Computed values

The (211) face of Heusler Au$_2$ZrIn (Fm-3m, cubic) was studied in PBEsol, where its E$_{vac}$ − E$_F$ equals 4.18 eV.
Within RPBE, the (001) surface of epsilon-Cu3Sn (Pmmn) (remark: on (001), nearest to Cu) is found to have a DFT-RPBE O$_2$ dissociation barrier starting from the gas-phase molecule of 0.12 eV, a DFT-RPBE O$_2$ dissociation barrier relative to the adsorbed molecule of 0.03 eV and a RPBE dissociative adsorption energy of O$_2$ (adjacent fragments) of -2.28 eV.
Zn$_{16}$TiW$_7$O$_{32}$ (C2, monoclinic) was studied in r2SCAN+U, where its formation energy from the elements equals -1.75 eV atom⁻¹.
Within r2SCAN, the (103) face of Ir$_2$InB$_2$ (I4/mmm, tetragonal) is found to have an E$_{vac}$ − E$_F$ of 4.94 eV.
Within r2SCAN+rVV10, Sc$_3$PTe$_3$ (P2$_1$/m, monoclinic) is found to have a formation energy from the elements of -1.46 eV atom⁻¹.
Within HSE06, CsCuSe$_4$ (P2$_1$2$_1$2$_1$, orthorhombic) is found to have a calculated direct band gap of 1.99 eV and a calculated energy gap including spin-orbit interaction of 1.90 eV.
When Nb3Sn (Pm-3n) is measured, the volume is 18.49 Å³/atom (diffraction). Within r2SCAN, cubic niobium-tin is found to have a volume per atom of 18.7 Å^3/atom.
Interstitial C in ZnZr8N4 (I4/m) was studied in r2SCAN, where its binding energy for single-C insertion equals 1.11 eV, its excess volume of the cell with one added C atom over the pristine cell equals 3.4 Å³ and its difference in total cell magnetic moment (with minus without one interstitial C atom) equals 0.00 μ_B.
Within r2SCAN+D4, the (0001) surface of TbBr (R-3m) is found to have an E$_{vac}$ − E$_F$ of 4.72 eV.
Within r2SCAN+rVV10, Ti$_3$SnO$_8$ (Cmmm, orthorhombic) is found to have a bulk modulus B of 233 GPa.
double perovskite Sr$_2$ZnUO$_6$ was studied in a search for surface states (r2SCAN) (remark: may differ on a face or cut of like energy), where its calculated band gap narrowing due to unoccupied surface states equals 0.02 eV, its calculated extent of occupied surface states into the band gap equals 0.36 eV and its calculated energy range of the band gap covered by surface states equals 0.38 eV.
SrV$_2$O$_5$ (Pmmn, orthorhombic) was studied in HSE06, where its calculated direct band gap equals 3.28 eV.
Within PBEsol, LaRuSi$_3$ (I4mm, tetragonal) is found to have a formation energy from the elements of -0.77 eV atom⁻¹.
PtSc$_7$B$_{24}$O$_{48}$ (P1, triclinic) was studied in r2SCAN (remark: the magnetic order is undecided), where its max. atomic moment equals 0.49 μ_B, its volume magnetization μ$_{0M}$ equals 0.01 T and its energy advantage of parallel spin alignment over the best alternative arrangement equals 0.0 meV per magnetic atom.
Within r2SCAN, the (001) face of Sr$_3$Ga$_2$O$_6$ (I4/mmm, tetragonal) is found to have an adsorption energy for H$_2$O bound to a cationic metal or metalloid centre of -0.86 eV, an adsorption energy for NH$_3$ bound to a cationic metal or metalloid centre of -0.56 eV and a H$_2$O adsorption energy minus NH$_3$ adsorption energy on a metal/metalloid cation of -0.30 eV.
Within r2SCAN, the (0001) face of Ta$_6$Ni$_7$ (R-3m, rhombohedral) (remark: on the TaNi side of (0001), C next to Ta, H to Ni and Ta) is found to have a r2SCAN CH$_4$* dissociation barrier of 0.65 eV, a ΔE‡_diss from CH$_4$(g) (r²SCAN) of 0.324 eV, an adsorption energy ΔE$_{ads}$ of CH$_4$ dissociated into neighboring fragments, calculated with r2SCAN of -0.59 eV and a r2SCAN transition-state energy for CH$_4$ dissociation of 0.32 eV.
Experimentally, Sr3GeO (Pnma) has a volume of 25.73 Å³/atom (diffraction). Sr3GeO (Pnma) was studied in r2SCAN+rVV10, where its volume per atom equals 25.4 Å^3/atom.
quadruple perovskite LaCu$_3$Ru$_4$O$_{12}$ was studied in PBEsol, where its calculated density equals 7.52 g/cc, its E$_{compound}$ − E$_{competing}$ phases equals 29 meV/atom and its N(E$_F$) equals 0.82 per eV per atom.
Within B3LYP, Y8CrV7O32 (I-4) is found to have a calculated density of 4.68 g/cc and an E$_{compound}$ − E$_{competing}$ phases of 55 meV/atom.
In2Ti5N3 (R-3m) was studied in PBEsol, where its calculated density equals 6.50 g/cc, its E$_{compound}$ − E$_{competing}$ phases equals 11 meV/atom and its N(E$_F$) equals 0.60 per eV per atom.
LiScO2 (I41/amd) was studied in r2SCAN, where its bulk modulus B equals 131 GPa.
The (11-22) face of CuSb (P6$_3$/mmc, hexagonal) was studied in r2SCAN, where its E$_{vac}$ − E$_F$ equals 4.56 eV.
Mg2Ru3O8 (C2/m) was studied in r2SCAN (remark: the magnetic order is undecided), where its total magnetic moment per atom equals 0.31 Bohr magnetons per atom.
Within HSE06, GaSiO3 (P-31m) is found to have a calculated band gap of 5.44 eV.